r²SCAN+rVV10 run on GeSi₂VZr₂ (space group Cmmm, no. 65) finished: calculated band-gap energy = 0.00 eV
PBEsol+DMFT run on CrO₂Sb₂Te₃ (space group I4/mmm, no. 139) finished: calculated band-gap energy = 0.00 eV
r²SCANh run on GeO₄Si (space group P1, no. 1), (100) biaxial strain, ε = -0.5% finished: calculated band-gap energy = 6.14 eV
GLLB-SC run on zinc-blende boron nitride, +3.6% axial strain in the [001] direction finished: calculated band-gap energy = 6.16 eV; vs experimental value: unstrained BN (cubic, F-43m): band gap = 6.36 eV
HISS run on BaCa2I4Br2 (space group C2) finished: calculated band-gap energy = 5.49 eV
hybrid DFT (HSE06) run on As₂Ga₅P₃ (space group Imm2, no. 44), same cell size and shape as Al₅P₃As₂ finished: calculated band-gap energy = 2.08 eV; vs experimental value: unstrained GaAs0.4P0.6 (alloy, F-43m): band gap = 2.1 eV (300 K)
hybrid DFT (HSE06) run on Br₅CsMgRb₂ (space group Immm, no. 71) finished: calculated band-gap energy = 4.98 eV
HSEsol run on Au₄LaSn (space group P6/mmm, no. 191) finished: calculated band-gap energy = 0.00 eV
LAK run on zinc-blende boron monophosphide (space group F4̄3m, no. 216) finished: calculated band-gap energy = 1.78 eV; vs experimental value: band gap = 2.0 eV (adamantine, 300 K)
HISS run on CrB-type scandium monosilicide finished: calculated band-gap energy = 0.00 eV; vs experimental value: band gap = 0 eV (metallic, no gap)
rVV10 run on Pb₂S₃Sn₂Te (space group Amm2, no. 38) finished: calculated band-gap energy = 0.30 eV
TASK run on SiO2 (space group C2221) finished: calculated band-gap energy = 8.75 eV; vs experimental value: SiO2 (amorphous, fused silica): band gap = 9.0 eV (298 K)
HSE03 run on Ge₃Te₄ (space group R3̄m, no. 166) finished: calculated band-gap energy = 0.00 eV
HSE06+D3(BJ) run on IF (iodine(I) fluoride) (space group P2₁/c, no. 14) finished: calculated band-gap energy = 2.25 eV
sX-LDA run on AgBr (space group P42/mnm) finished: calculated band-gap energy = 2.45 eV; vs experimental value: AgBr (Fm-3m): band gap = 2.68 eV
r²SCAN0 run on SnZnTe2 (space group R3m) finished: calculated band-gap energy = 0.95 eV
DD-RSH-CAM run on CsLi₂RbSe₂ (space group P4mm, no. 99) finished: calculated band-gap energy = 3.96 eV
hybrid DFT (HSE06) run on Ti₃Al (trititanium aluminide) (space group Pmmn, no. 59) finished: calculated band-gap energy = 0.00 eV; vs experimental value: Ti3Al (P63/mmc): band gap = 0 eV (metallic, no gap)
DFT (r2SCAN) run on Al₃V₂ (space group C2/m, no. 12), +2% strain along [001], no Poisson relaxation finished: calculated band-gap energy = 0.00 eV
hybrid DFT (HSE06) run on As₄BaMg₂Sr₃ (space group Cm, no. 8) finished: calculated band-gap energy = 1.69 eV
AM05 run on Al₅TaTiZr (space group P4/mmm, no. 123) finished: calculated band-gap energy = 0.00 eV
hybrid DFT (HSE06) run on Fe2NiSi (space group F-43m) finished: calculated band-gap energy = 0.00 eV
BLYP run on CaMg₂Sb₂ (space group P3̄m1, no. 164), +1.5% strain along [112̄0], no Poisson relaxation finished: calculated band-gap energy = 1.05 eV
hybrid DFT (HSE06) run on Cd₃S₄TeZn₂ (space group R3m, no. 160) finished: calculated band-gap energy = 1.20 eV
DFT (r2SCAN) run on Li₂Ti (space group P6/mmm, no. 191), same cell size and shape as TiAg₂ finished: calculated band-gap energy = 0.00 eV
DD-r²SCANH run on ISeY (space group Pmmn, no. 59), same cell size and shape as YSI finished: calculated band-gap energy = 3.71 eV
hybrid DFT (HSE06) run on V2Cu (space group Fmmm) finished: calculated band-gap energy = 0.00 eV
r²SCANh+SOC run on HfZrGe2O8 (space group Cm), at 15 GPa finished: calculated band-gap energy = 5.77 eV
DD-r²SCANH run on AlAs₄GaInY (space group Pm, no. 6) finished: calculated band-gap energy = 1.33 eV
RS-DDH run on AlBAs2 (space group P-4m2), -1% biaxial strain in the (001) plane finished: calculated band-gap energy = 1.05 eV
DFT (LDA) run on Cd₂HgMg₂Se₅ (space group Imm2, no. 44) finished: calculated band-gap energy = 0.71 eV
DFT (LDA) run on Ag₂Br₂Cl₂Hg (space group C2, no. 5), +1.12% [001]/[010] shear strain finished: calculated band-gap energy = 1.05 eV